## Mg4NiO5 (space group C2/m, #12)
rigid-ion Morse (force field) results
average volume per atom: 9.5 Å³ per atom

## Rh4CoNi4 (space group I4/mmm, #139)
DFT-PBEsol results
average volume per atom: 11.8 Å³ per atom

## NbVMoSi2 (space group Cmmm, #65)
DFT-PBEsol results
average volume per atom: 14.2 Å³ per atom

## HfGeO4 (space group I4_1/amd, #141)
DFT (r2SCAN) results
average volume per atom: 11.5 Å³ per atom
experiment: HfGeO4 (I41/a): volume = 10.34 Å³/atom (diffraction)

## Cu3NiAl6 (space group Amm2, #38)
hybrid DFT (HSE06) results
average volume per atom: 13.8 Å³ per atom

## Ca2MnBiO6 (space group C2/m, #12)
MACE-MPA-0 (machine-learned potential) results
remark: not the ground state
average volume per atom: 13.1 Å³ per atom

## RbSn2Br5 (space group I4/mcm, #140)
DFT (r2SCAN) results
average volume per atom: 33.7 Å³ per atom

## Zn4TeSSe2 (space group Pm, #6)
PET-OMat-S (machine-learned potential) results
average volume per atom: 24.2 Å³ per atom

## TiAlCu6 (space group Pmm2)
PET-MAD-S 1.6 (machine-learned potential) results
average volume per atom: 12.3 Å³ per atom

## tolovkite (IrSbS) (space group P213)
DFT (r2SCAN) results
average volume per atom: 18.7 Å³ per atom
experiment: IrSbS (Pca21): volume = 18.23 Å³/atom (diffraction)

## AuAg (space group Pmma, #51)
EAM (force field) results
average volume per atom: 16.9 Å³ per atom

## TiSn3S2Se6 (space group Cm, #8)
r2SCAN+D3(BJ) results
average volume per atom: 24.7 Å³ per atom

## Hf2MoPb (space group P4/mmm, #123)
PET-OMat-S (machine-learned potential) results
remark: doubtful: it relaxed to a cell whose proportions differ from the given one's by over 8%
average volume per atom: 21.0 Å³ per atom

## Ta3Mo4 (space group I4/mmm, #139)
EAM (force field) results
average volume per atom: 16.5 Å³ per atom

## Hf4CN (space group Cmmm, #65)
MACE-MPA-0 (machine-learned potential) results
average volume per atom: 16.0 Å³ per atom

## CdMg4O5 (space group I-4, #82)
N12 results
average volume per atom: 12.3 Å³ per atom